## CuAu-ordered In0.5Ga0.5Sb (space group P-4m2)
PBE+D3 results
remark: doubtful: the k-mesh, or the interpolation on it, may be too coarse
longitudinal speed of sound in a polycrystal: 3.714 km/s
transverse speed of sound in a polycrystal: 2.063 km/s
elastic Debye temperature: 214.6 K

## rock-salt LaS (space group Fm-3m)
CHGNet 0.3.0 (machine-learned potential) results
longitudinal speed of sound in a polycrystal: 4.351 km/s
transverse speed of sound in a polycrystal: 1.821 km/s
elastic Debye temperature: 208.7 K
measured: Debye temperature = 276 K (NaCl type, calorimetric, from specific heat at helium temperatures)

## ordered HgTe0.75Se0.25 (space group P-43m)
Stillinger-Weber (force field) results
longitudinal speed of sound in a polycrystal: 2.820 km/s
transverse speed of sound in a polycrystal: 1.368 km/s
elastic Debye temperature: 143.8 K

## ordered Si0.5Sn0.5 (space group Fm-3m)
PW91 results
longitudinal speed of sound in a polycrystal: 4.223 km/s
transverse speed of sound in a polycrystal: 2.099 km/s
elastic Debye temperature: 246.1 K

## CdO (space group Fm-3m), fixed CaO cell
PBEsol results
longitudinal speed of sound in a polycrystal: 4.711 km/s
transverse speed of sound in a polycrystal: 2.320 km/s
elastic Debye temperature: 325.3 K
measured: unstrained CdO (NaCl type, Fm-3m): Debye temperature = 255 K (298 K, diffraction, X-ray Debye-Waller factors)

## δ-HfN
SevenNet-l3i5 (machine-learned potential) results
longitudinal speed of sound in a polycrystal: 5.517 km/s
transverse speed of sound in a polycrystal: 2.935 km/s
elastic Debye temperature: 430.4 K
measured: Debye temperature = 421 K (B1, calorimetric, computed per mole of metal atoms only, low-temperature specific heat)

## Al (space group Fm-3m)
EAM (force field) results
longitudinal speed of sound in a polycrystal: 6.359 km/s
transverse speed of sound in a polycrystal: 3.084 km/s
elastic Debye temperature: 404.4 K
measured: longitudinal speed of sound = 6260 m/s, or 6.26 km/s (from measured elastic properties), transverse speed of sound = 3.08 km/s (polycrystal, 293 K), Debye temperature = 428 K (low-temperature value)

## body-centered cubic Mo
MACE-MPA-0 (machine-learned potential) results
longitudinal speed of sound in a polycrystal: 6.670 km/s
transverse speed of sound in a polycrystal: 3.278 km/s
elastic Debye temperature: 438.2 K
measured: longitudinal speed of sound = 6475 m/s (293 K), transverse speed of sound = 3.4 km/s (293 K), Debye temperature = 375 K (calorimetric, heat capacity fit)

## Ga3P2As (space group Imm2)
r2SCAN results
longitudinal speed of sound in a polycrystal: 5.851 km/s
transverse speed of sound in a polycrystal: 3.438 km/s
elastic Debye temperature: 411.1 K

## L12 TiPd3
EAM (force field) results
longitudinal speed of sound in a polycrystal: 4.402 km/s
transverse speed of sound in a polycrystal: 1.871 km/s
elastic Debye temperature: 251.4 K

## Cs2NiF6 (space group Fm-3m)
PBE results
longitudinal speed of sound in a polycrystal: 2.536 km/s
elastic Debye temperature: 158.6 K

## TiSiO4 (space group F-43m), on the lattice of GeSiO4
MACE-MPA-0 (machine-learned potential) results
longitudinal speed of sound in a polycrystal: 9.082 km/s
transverse speed of sound in a polycrystal: 2.557 km/s
elastic Debye temperature: 324.4 K

## cubic perovskite YAlO3
PBEsol+D3(BJ)-ATM results
longitudinal speed of sound in a polycrystal: 8.757 km/s
transverse speed of sound in a polycrystal: 5.258 km/s
elastic Debye temperature: 809.8 K
measured: YAlO3 (perovskite structure, Pnma): longitudinal speed of sound = 8.12 km/s (polycrystal), transverse speed of sound = 4.57 km/s (polycrystal)

## Ni (space group Fm-3m)
PET-OMat-S (machine-learned potential) results
longitudinal speed of sound in a polycrystal: 6.042 km/s
transverse speed of sound in a polycrystal: 3.205 km/s
elastic Debye temperature: 482.9 K
measured: longitudinal speed of sound = 5700 m/s, or 5.7 km/s (293 K), transverse speed of sound = 2960 m/s (from measured elastic properties), Debye temperature = 375 K (coarse-grained)

## Cs2SnBr6 (space group Fm-3m)
PET-MAD-S 1.6 (machine-learned potential) results
longitudinal speed of sound in a polycrystal: 2.074 km/s
transverse speed of sound in a polycrystal: 1.157 km/s
elastic Debye temperature: 115.7 K

## CsCl-type MnRh
PET-OMat-S (machine-learned potential) results
longitudinal speed of sound in a polycrystal: 5.238 km/s
transverse speed of sound in a polycrystal: 3.007 km/s
elastic Debye temperature: 413.5 K

## SrZrO3 (space group Pm-3m), at 12 GPa
SevenNet-l3i5 (machine-learned potential) results
longitudinal speed of sound in a polycrystal: 7.759 km/s
transverse speed of sound in a polycrystal: 4.206 km/s
elastic Debye temperature: 582.3 K

## L12 Ni3Fe (space group Pm-3m)
SevenNet-0 (machine-learned potential) results
longitudinal speed of sound in a polycrystal: 5.323 km/s
transverse speed of sound in a polycrystal: 2.501 km/s
elastic Debye temperature: 376.4 K
measured: Ni3Fe (phase not stated): Debye temperature = 400 K (calorimetric, approximate value, specific heat)

## ordered Sn0.125Ge0.875 (space group P-43m), fixed SnSi7 cell
LDA results
longitudinal speed of sound in a polycrystal: 5.319 km/s
transverse speed of sound in a polycrystal: 2.938 km/s
elastic Debye temperature: 353.3 K

## Sc3AlGe (space group Pm-3m)
r2SCAN results
longitudinal speed of sound in a polycrystal: 6.277 km/s
transverse speed of sound in a polycrystal: 3.746 km/s
elastic Debye temperature: 421.5 K

## L12 TiAl3
PET-MAD-S 1.6 (machine-learned potential) results
longitudinal speed of sound in a polycrystal: 7.321 km/s
transverse speed of sound in a polycrystal: 4.395 km/s
elastic Debye temperature: 580.4 K
measured: TiAl3 (I4/mmm): Debye temperature = 681 K (single crystal, 295 K, from elastic constants, ultrasonic velocities)

## HfCo2 (space group Fd-3m)
PET-OMat-S (machine-learned potential) results
longitudinal speed of sound in a polycrystal: 4.665 km/s
transverse speed of sound in a polycrystal: 2.432 km/s
elastic Debye temperature: 340.6 K
measured: Debye temperature = 368 K (from elastic constants)

## rock-salt SnSe
LDA results
longitudinal speed of sound in a polycrystal: 4.105 km/s
transverse speed of sound in a polycrystal: 2.380 km/s
elastic Debye temperature: 266.6 K
measured: SnSe (Pnma): longitudinal speed of sound = 2730 m/s (ultrasonic pulse echo), transverse speed of sound = 1250 m/s (ultrasonic pulse echo); SnSe (orthorhombic distorted rock salt, Pnma): Debye temperature = 188 K (300 K)

## cubic perovskite BaZrO3, fixed SrZrO3 cell
MACE-MPA-0+D3(BJ) (machine-learned potential) results
longitudinal speed of sound in a polycrystal: 7.106 km/s
transverse speed of sound in a polycrystal: 3.955 km/s
elastic Debye temperature: 537.2 K
measured: unstrained BaZrO3 (Pm-3m): Debye temperature = 544 K (from elastic constants, ultrasonic pulse echo)